First-principles data

In experiments on H4Na2Pt (I4/mmm), the volume is 13.49 Å³/atom (diffraction). H4Na2Pt (I4/mmm, no. 139) was studied in PBE, where its volume equals 13.4 Å3/atom. Sr2Pd2Cd (Immm) was studied in r2SCAN, where its volume equals 25.5 Å3/atom. Within r2SCAN, NiPPa (P63/mmc, no. 194) is found to have a volume of 16.7 Å3/atom. In experiments on Ag3O4 (P21/c), the volume is 12.84 Å³/atom (diffraction). Within r2SCAN, Ag3O4 (P21/c) is found to have a volume of 13.1 Å3/atom.